Hg2GeSe4 (I-4), neutral interstitial copper, 35-site supercell
functional: hybrid DFT (HSE06)
calculated largest energy gap near the Fermi level: 1.016 eV
calculated HOMO-LUMO gap: 0.000 eV
experiment: undoped Hg2GeSe4 (I-4): band gap = 1.17 eV (powder, UV-vis diffuse reflectance)